Simulation summary

TaYSr2F12 (C222)
functional: GGA-PBEsol
enthalpy of formation: -3.7 eV per atom

YNbO4 (P-4m2)
functional: GGA-PBE
remark: doubtful: it includes the strain energy of another functional's geometry
enthalpy of formation: -3.1 eV per atom

ordered Hf0.5Ti0.5O2 (P-4m2)
functional: GGA-PBEsol
enthalpy of formation: -3.3 eV per atom
experiment: HfTiO4 (orthorhombic alpha-PbO2 type, disordered, Pbcn): formation enthalpy = -2034 kJ/mol (powder, 298 K, oxide-melt solution calorimetry with tabulated oxide enthalpies)

AlGa3InAs5 (R3m)
functional: GGA-PBE
enthalpy of formation: -0.3 eV per atom

InAuSe2 (P3m1)
functional: SevenNet-l3i5 (machine-learned potential)
enthalpy of formation: -0.3 eV per atom

AgNaCl2 (P4/mmm)
functional: DFT-LDA
remark: doubtful: it includes the strain energy of another functional's geometry
enthalpy of formation: -1.2 eV per atom

GeY2S4 (I-4m2)
functional: GGA-PBE
enthalpy of formation: -1.5 eV per atom

Rb2SeBr6 (Fm-3m)
functional: GGA-PBE
remark: doubtful: it includes the strain energy of another functional's geometry
enthalpy of formation: -1.0 eV per atom

Sn3CdS4 (R-3m)
functional: GGA-PBE
enthalpy of formation: -0.4 eV per atom

HgSnSTe (P4/mmm)
functional: PET-OMat-S (machine-learned potential)
enthalpy of formation: -0.1 eV per atom

Ti2Hf4SiGeO16 (P-4m2)
functional: MACE-MPA-0+D3(BJ) (machine-learned potential)
enthalpy of formation: -3.3 eV per atom

ordered Mg0.5Cd0.5Se (P3m1), P3m1-ordered, unlike-pair fraction 38%
functional: PET-OMat-S (machine-learned potential)
enthalpy of formation: -0.9 eV per atom